Simulation summary

| Crystal | Space group | System | Functional | Remark | Volume [Å³ per atom] | measured |
|---|---|---|---|---|---|---|
| In2GaSb3 | Imm2, No. 44 | - | DFT-PBE | - | 34.6 | - |
| ZrVN2 | Pmmn, No. 59 | - | DFT-PBE | - | 10.6 | - |
| FeCu3 | P4/mmm, No. 123 | - | PET-OMat-S (machine-learned potential) | doubtful | 12.0 | - |
| Sr2HfTiO6 | P4/mmm, No. 123 | -2% uniaxial strain along [100] | DFT-PBEsol | - | 12.7 | - |
| WMoS4 | P-6m2, No. 187 | +2% biaxial strain in the (0001) plane | PBE+D3(BJ) | - | 17.9 | - |
| MgNb2O6 | Pbcn | - | DFT-PBEsol | - | 11.3 | volume = 11.31 Å³/atom (diffraction) |
| arsenopyrite iron sulfarsenide | - | - | DFT-PBEsol | - | 14.0 | volume = 14.62 Å³/atom (diffraction) |
| Hg3B2Ge3C2 | P-6m2, No. 187 | - | DFT-PBE | - | 17.9 | - |
| Pd2Ni2AuIn5 | Pm | +2% biaxial strain in the (001) plane | DFT-PBEsol | - | 18.5 | - |
| beta-NaFeO2-type zinc germanium dinitride | - | -1% biaxial strain in the (001) plane | DFT-PBE | - | 11.6 | unstrained ZnGeN2 (Pna21): volume = 11.40 Å³/atom (diffraction) |
| diberyllium carbide (Be2C) | Fm-3m, No. 225 | -2.25% uniaxial strain along [111] | DFT-r2SCAN | - | 6.6 | unstrained Be2C (Fm-3m): volume = 6.77 Å³/atom (diffraction) |
| AgCu4 | C2/m, No. 12 | +1% biaxial strain in the (100) plane | EAM (force field) | - | 13.1 | - |
| Ni2In-type Mn2Sn | - | -0.5% uniaxial strain along [1-100] | PET-OMat-S (machine-learned potential) | - | 16.0 | unstrained Mn2Sn (P63/mmc): volume = 15.48 Å³/atom (diffraction) |
| matlockite-type samarium oxide chloride | - | +1.6% biaxial strain in the (110) plane | DFT-PBEsol | - | 17.5 | unstrained SmOCl (P4/nmm): volume = 17.76 Å³/atom (diffraction) |
| Hf2Ti3VN6 | Cm, No. 8 | +1% uniaxial strain along [001] | DFT-PBEsol | - | 10.0 | - |
| RhNiCuAl3 | Cmcm, No. 63 | - | DFT-r2SCAN | - | 12.9 | - |